Task: estimate the hybrid DFT (HSE06) result for LiClO4 (Pnma).
Answer: cell volume per atom 12.3 Å³/atom
In experiments on it, the volume is 12.05 Å³/atom (diffraction).

Q: What does DFT (PBE) give for A15 Mo3Si (Pm-3n)?
A: The G_iso is 129 GPa, the orientation-averaged Young's modulus is 330 GPa, the isotropic Poisson's ratio is 0.279, the C11 is 466 GPa, the C12 is 141 GPa and the C13 is 141 GPa.
Experimentally, Mo3Si (Pm-3n) has a Young's modulus of 294.2 GPa (293 K) and a C11 of 505 GPa (single crystal, nanoindentation).

Q: What does RPBE give for fcc Au?
A: The longitudinal velocity of sound is 2.84 km s⁻¹, the transverse sound speed cT is 0.952 km s⁻¹ and the θ_Debye is 121 K.
As measured, it has a longitudinal speed of sound of 3200 m/s (typical value), a transverse speed of sound of 1200 m/s, or 1.2 km/s (293 K, hard drawn) and a Debye temperature of 165 K (fcc).

Q: What does PBE0 give for Na2CdGe2S6 (Cc) (on the r2SCAN structure)?
A: The calculated smallest valence-to-conduction band separation at the same k-point is 4.12 eV.